First-principles data

Calculations on ordered MoSe$_{1.25}$S$_{0.75}$ [Cm] (uniaxially strained by +0.5% along [010]) with r2SCAN+D3(BJ) yield a V/N of 19.6 Å³/atom.

With r²SCAN, we obtain for LiTe$_{2}$Y [R3m] a V/N of 37.3 Å³/atom.

Calculations on ordered GaP$_{0.5}$As$_{0.5}$ [P$\bar{4}$m2] (-0.5% equibiaxial strain in (100)) with PW91 yield an electron effective mass m* of 0.05 mₑ.

With mBJ, we obtain for Ga$_{2}$InN$_{3}$ [R3] (uniaxially strained by -0.8% along [0001]) an electron effective mass m* of 0.19 mₑ.

With GGA-PBEsol, we obtain for a 2D sheet of ordered Sn$_{0.5}$Ge$_{0.5}$Se (remark: doubtful: the k-points may have missed a band edge, or a crossing of bands) an ionization potential of 4.77 eV.

With rev-vdW-DF2, we obtain for PbS$_{2}$Sn [P4mm] (remark: doubtful: the cell is unstable against strain in DFT) a C$_{11}$ of 31.27 GPa, a C$_{12}$ of 73.87 GPa, a C$_{13}$ of 19.26 GPa, a C$_{33}$ of 30.92 GPa and a C$_{44}$ of 6.38 GPa.

Calculations on AgAlCu [R3m] with r²SCAN (remark: doubtful: it includes the strain energy of another functional's geometry) yield a formation enthalpy of -0.02 eV atom⁻¹.

Calculations on AgAl [C2/m] with GGA-PBE yield a V/N of 17.0 Å³/atom. Measurements on AgAl (R-3m) find a volume of 17.18 Å³/atom (diffraction).

With r2SCAN+SOC, we obtain for BP$_{2}$Sc [P$\bar{3}$m1] a DOS near E$_{F}$ (about ±0.2 eV) of 0.239 states/eV per atom.

Calculations on HfO$_{6}$PbSr$_{2}$ [Fm$\bar{3}$m] (at p = 1.5 GPa) with r²SCAN yield a calculated minimum direct band gap of 3.307 eV.

With PBEsol+D3(BJ), we obtain for Cl$_{3}$CsSr [Cmcm] (-0.75% equibiaxial strain in (100)) (remark: doubtful: it relaxed to a cell whose proportions differ from the given one's by over 8%) a V/N of 29.9 Å³/atom.

Calculations on HfO$_{3}$Sr [Imma] with HSE06@PBE yield a calculated minimum direct band gap of 5.953 eV. In experiments on HfO3Sr (Pnma), the band gap is 6.1 eV (film, spectroscopic ellipsometry).

With GGA-PBE, we obtain for CsCl-type CaHg a V/N of 27.3 Å³/atom.

Calculations on FeIr$_{2}$Sn$_{3}$ [Cmmm] (in the FeCo$_{2}$Sn$_{3}$ lattice) with LDA yield a magnetic moment of 0.22 μB per atom.

Calculations on Ti2O3 [R-3m] (at 1.5 GPa) with GLLB-SC yield a calculated electronic band gap of 1.96 eV. As measured, Ti2O3 (corundum, R-3c) at ambient pressure has a band gap of 0.2 eV (approximate, semiconducting phase below 390 K).

With r²SCAN, we obtain for FeNi$_{3}$ [R$\bar{3}$m] a DOS near E$_{F}$ (about ±0.2 eV) of 0.943 states/eV per atom, an average Fermi velocity of 3.447 10⁵ m/s, a spin polarization around the Fermi energy of -70.58 % and a maximum site-projected spin moment of 2.922 Bohr magnetons. Experimentally, FeNi3 (Pm-3m) has an ordered moment of 2.97 μB (for Fe, neutron diffraction).

With GGA-PBE, we obtain for Pb$_{6}$S$_{5}$Se [C2/m] (at p = 2 GPa) a calculated electronic band gap of 0.29 eV.

Calculations on Co$_{2}$Fe$_{2}$O$_{9}$Ru$_{2}$ [P$\bar{3}$c1] with r²SCAN yield a maximum site-projected spin moment of 3.940 Bohr magnetons.

With PBE+U, we obtain for rock salt EuO (uniaxially strained by +0.5% along [111]) a magnetic moment of 3.50 μB per atom. In experiments on unstrained EuO (Fm-3m), the saturation moment per atom is 3.4 μB (ground state).

Calculations on BiO$_{2}$SSc [I4mm] with MACE-MPA-0 (machine-learned potential) yield a formation enthalpy of -2.01 eV atom⁻¹.

With HSE06@PBE, we obtain for LiSbSe2 [R-3m] a calculated minimum direct band gap of 1.027 eV.

Calculations on CdCoO$_{3}$ [P4/mmm] with PBE+U yield a magnetic moment of 0.48 μB per atom.

With GGA-PBEsol, we obtain for Al$_{2}$LaO$_{6}$Y [P4/mmm] (uniaxially strained by -0.8% along [001]) a V/N of 10.3 Å³/atom.

Calculations on half-Heusler AuLiSb (uniaxially strained by -1.5% along [110]) with LDA yield a density of 8.815 g/cm3, a mean distance to the closest neighbouring atom of 2.705 angstrom, a shortest Sb–neighbor distance in the first coordination shell of 2.703 angstrom, a maximum first-shell Sb–neighbour separation r$_{max}$ of 2.720 angstrom and an average lateral strain of 0.701 %.